First-principles data

When MgSnTa2 (space group P4/mmm) (with the lattice vectors of MgZr2Sn) is calculated with WC, the mean density of states in a window of roughly ±0.2 eV centred on E_F is 0.513 states/eV per atom and the average electron speed at the Fermi level is 4.192 10⁵ m/s. We ran r²SCAN on AlAsInP (space group R3m) (biaxial ε_∥ = +3%, (0001) plane) and found that its lattice constant a is 4.219 Å, its lattice parameter c is 19.72 Å, its theoretical density is 4.060 g/cc, its mean nearest-neighbour distance is 2.458 Å, its shortest In–neighbor distance in the first coordination shell is 2.577 Å and its distance from indium to the furthest atom in its first coordination sphere is 2.649 Å. We ran GGA-PBEsol on Na2Li2HfO4 (space group C2/m) and found that its polycrystalline shear modulus in the Voigt-Reuss-Hill approximation is 45.07 GPa, its polycrystalline Young's modulus (Hill) is 112.0 GPa, its Hill-averaged Poisson ratio is 0.242, its longitudinal wave velocity of the polycrystalline aggregate is 5.316 km/s and its polycrystalline transverse sound velocity is 3.101 km/s. We ran rVV10 on GeSe12Si3Sn4 (space group P1) and found that its K_0 is 24 GPa. We ran r²SCAN on Al2AsTi6 (space group P-62m) and found that its volume is 16.6 Å3/atom. When Cr2N3V4 (space group C2) (with the lattice vectors of Nb2V4N3) is calculated with GGA-PBEsol, the magnetization M is 0.16 μ_B/atom. We ran PET-OMat-S (machine-learned potential) on Cs2O2S2W (space group C2/c) and found that its volume is 31.8 Å3/atom. We ran GGA-PBEsol on AuBiTe2 (space group R-3m) and found that its formation enthalpy is 0.03 eV per atom. When HfTiZn4Al2 (space group P-6m2) is calculated with r²SCAN+SOC, the mean density of states in a window of roughly ±0.2 eV centred on E_F is 0.627 states/eV per atom. When F2HNa3 (space group Immm) is calculated with HSE, the computed bandgap is 5.88 eV. We ran GAM on Al2In3P2Sb3 (space group R3m) (+3% (0001) biaxial strain, out-of-plane dimension fixed) and found that its energy difference ΔE with respect to the unstrained lattice is 16.60 meV per atom and its mean in-plane stress (negative in compression) is 2.775 GPa. We ran optB88-vdW on ZrRhBi (space group F-43m) (+2% biaxial strain in the (001) plane, other dimensions held) and found that its energy difference ΔE with respect to the unstrained lattice is 14.79 meV per atom and its mean in-plane stress (negative in compression) is 5.110 GPa. When half-Heusler GePtTi ([110] axis strained uniaxially by -0.75%) is calculated with GGA-PBEsol (remark: without LO-TO splitting), the highest-frequency Γ mode without LO–TO splitting is 250 cm-1. When GeTe2 (space group I4/mcm) is calculated with PET-MAD-S 1.6 (machine-learned potential), the maximum phonon frequency at Γ (simulation cell) is 177.7 cm-1. We ran HSE on MnHgCl2 (space group C2/m) and found that its formation enthalpy is -1.19 eV per atom. We ran LDA on Cu2MgRh (space group I-4m2) (with the lattice vectors of MgAgCu2) and found that its mean density of states in a window of roughly ±0.2 eV centred on E_F is 0.581 states/eV per atom and its average electron speed at the Fermi level is 4.343 10⁵ m/s. When CaHP (space group Pnma) is calculated with r²SCAN, the formation enthalpy is -0.86 eV per atom. We ran Stillinger-Weber (force field) on HgTe2Zn (space group P3m1) (+3% (11-20) biaxial strain, out-of-plane dimension fixed) and found that its wavenumber of the lowest-lying optical phonon at the Brillouin zone centre (negative if imaginary) is 30.12 cm-1. When BaO6PbTi2 (space group Pmm2) is calculated with r²SCAN (remark: without LO-TO splitting), the highest-frequency Γ mode without LO–TO splitting is 688 cm-1. We ran SCAN on Mg4O5Zn (space group Immm) (remark: doubtful: it includes the strain energy of another functional's geometry) and found that its formation enthalpy is -2.78 eV per atom. When AsBi3Nb3Ta (space group Pmm2) ([010] axis strained uniaxially by -1.2%) is calculated with optPBE-vdW, the volume is 22.2 Å3/atom. We ran HSE on chalcopyrite BeN2Si (biaxial ε_∥ = -0.75%, (100) plane) and found that its computed lowest direct bandgap is 4.822 eV. We ran GFN1-xTB (tight binding) on Ga5BP6 (space group Pmm2) and found that its volume is 20.6 Å3/atom. When unstrained Ca2O7Ta2 (Fd-3m) is measured, the volume is 12.67 Å³/atom (diffraction). When Ca2O7Ta2 (space group Fd-3m) ([111] axis strained uniaxially by -3%) is calculated with r²SCAN+SOC, the volume is 12.7 Å3/atom. When GaMnSi (space group I4/mmm) (biaxial ε_∥ = +2%, (001) plane) is calculated with HISS, the computed bandgap is 0.00 eV. We ran HSE on CMgTi2 (space group R-3m) and found that its formation enthalpy is -0.59 eV per atom. We ran LDA on IrO6RhSr (space group P312) (remark: doubtful) and found that its formation enthalpy is -1.66 eV per atom. When Ga3LaSc2 (space group P4/mmm) (biaxial ε_∥ = -0.8%, (001) plane) is calculated with GGA-PBEsol, the wavenumber of the lowest-lying optical phonon at the Brillouin zone centre (negative if imaginary) is 80.05 cm-1. We ran SCAN+rVV10 on MgSe6Zn5 (space group P3m1) (with the lattice vectors of MgZn5S6) (remark: doubtful: the cell isn't fully relaxed) and found that its computed bandgap is 2.56 eV. We ran r²SCAN on AgF6HfRb (space group P312) and found that its wavenumber of the lowest-lying optical phonon at the Brillouin zone centre (negative if imaginary) is 15.10 cm-1, its ε_∞ (isotropic average) is 2.015, its long-wavelength refractive index n_∞ averaged over polarisation directions is 1.420 and its birefringence n_∥ − n_⊥ relative to the optic axis is -0.061. We ran GGA-PBEsol on O6PRa2Y (space group Fm-3m) (remark: without LO-TO splitting) and found that its highest-frequency Γ mode without LO–TO splitting is 710 cm-1. When CaGaNiSr (space group R3m) is calculated with r²SCAN+rVV10, the computed bandgap is 0.00 eV.